Formula & Symmetry & Case & Theory & Remark & Result & experiment \\
\hline
cotunnite-type calcium hydride & Pnma, orthorhombic & Lu substitutional on Ca, on 1 of 8 sublattice sites & revTPSS & doubtful & net spin moment of the cell 0.001 μB; largest spin moment on one atom 0.000 μB & - \\
AlGa2Sb3 & P3m1, trigonal & neutral Sb vacancy (next to 3 Al and 1 Ga), supercell size: 24 atoms & r2SCAN & - & mean outward shift of the defect site's first shell of neighbours -0.157 Å; largest shift of a host atom 0.751 Å & - \\
Sc2SeTe2 & - & neutral Se vacancy in a sheet, supercell size: 35 atoms & PBEsol & doubtful: the moment doesn't fit the electron count, so bands are partly filled on this k-mesh & calculated widest gap near the Fermi level 0.448 eV; calculated gap between filled and empty levels 0.000 eV & - \\
Ge2SSe & Pmc21, orthorhombic & 2D sheet, thickness of 3 layers & HSE06@PBE & - & calculated smallest direct gap 1.564 eV & bulk Ge2SSe (alloy, Pnma): smallest direct gap 1.38 eV (polarised absorption and photoreflectance) \\
Cd3Mg3SSe11Zn6 & P31m, trigonal & - & PBE & doubtful: it includes the strain energy of another functional's geometry & energy of mixing from MgCdZn2S4 and MgCdZn2Se4 in the P3m1 structure 4.629 meV/atom & - \\
LiF (lithium fluoride) & Fm-3m, cubic & S substitutional on F, on 1 of 16 sublattice sites & PBEsol & - & substitution energy 7.5 eV & - \\
delafossite LaCuO2 & R-3m & Zn substituting for Cu, 25% Zn & PBEsol+D3(BJ) & - & net spin moment of the cell 1 μB; largest spin moment on one atom 0.117 μB & - \\
ThAu & Cmcm & Hf substituting for Th, 1 in 12 & PBEsol & - & density of states within about 0.4 eV of the Fermi level 0.978 states/eV per atom & - \\
Hf2ZrTi2N5 & I4/mmm & (110) surface, 4.4 Å film & PET-MAD-S 1.6 (machine-learned potential) & - & surface energy 1.5 J/m2 & - \\
MnO6Zn5 & P3m1, trigonal & Ga substitutional on Zn (site 4 of 5), x_Ga = 20% & PBEsol & - & density of states within about 0.4 eV of the Fermi level 0.101 states/eV per atom; spin polarisation near the Fermi level 18.66 %; net spin moment of the cell 5.002 μB; largest spin moment on one atom 4.364 μB & - \\
MnP-type zirconium monotelluride & - & - & rVV10 & - & formation energy -0.8 eV/atom & - \\
hexagonal molybdenum phosphide & - & (11-20)-oriented surface, 8.0 Å thin film & PBEsol & - & density of states within about 0.2 eV of the Fermi level 0.911 states/eV per atom & - \\
AlGaNP & R3m, rhombohedral & neutral Ga-on-P antisite defect, supercell size: 28 atoms & PBE+D4 & doubtful: the moment doesn't fit the electron count, so bands are partly filled on this k-mesh & net spin moment of the cell 1.334 μB; largest spin moment on one atom 0.417 μB & - \\
orthorhombic Ni3Sn2 & - & (001)-oriented surface, 16.4 Å thin film & PW91 & doubtful: it includes the strain energy of another functional's geometry & surface energy 1.3 J/m2 & - \\
Ge3N8Si3 & P-6, hexagonal & - & r2SCAN & - & calculated widest gap near the Fermi level 3.667 eV; calculated gap between filled and empty levels 3.667 eV & - \\
As2CaCd2 & P-3m1, trigonal & (11-20)-oriented surface, 8.7 Å thin film & HSE06 & - & ionization energy 4.5 eV & - \\
FH4P & P63mc, hexagonal & O substitutional on F, on 1 of 6 sublattice sites & LDA & doubtful: it includes the strain energy of another functional's geometry & substitution energy 2.1 eV & - \\
CsLaSi4 & C2221 & - & PBEsol & - & lattice constant a 9.245 Å; lattice constant b 9.623 Å; lattice constant c 6.431 Å & - \\
alpha-quartz SiO2 & P3121 & (0001) surface, 7.3 Å film & PBE0@PBE & - & calculated smallest direct gap 6.328 eV & bulk SiO2 (P42/mnm): optical gap 8.75 eV (single crystal, 290 K, optical absorption threshold) \\
Si2Ge2H & - & sheet & PBEsol & - & ionization energy 4.3 eV & - \\
AsGa2InP2 & Imm2, orthorhombic & (100)-oriented surface, 4.0 Å thin film & PBE & - & mean distance to the nearest neighbour 2.378 Å; distance between the film's outermost nuclei 2.692 Å; shortest distance between two atoms 2.313 Å & - \\
PtS4Sn & C2/m, monoclinic & - & LDA & without LO-TO splitting & highest zone-center phonon frequency 339 cm-1 & - \\
Hf3Zr2S10 & C2/m & - & PBE+D3(BJ) & - & mean spacing of the layers 5.739 Å & - \\
MoRu & P-6m2 & (11-20) surface, 6.9 Å film & PBE & - & work function 4.1 eV & - \\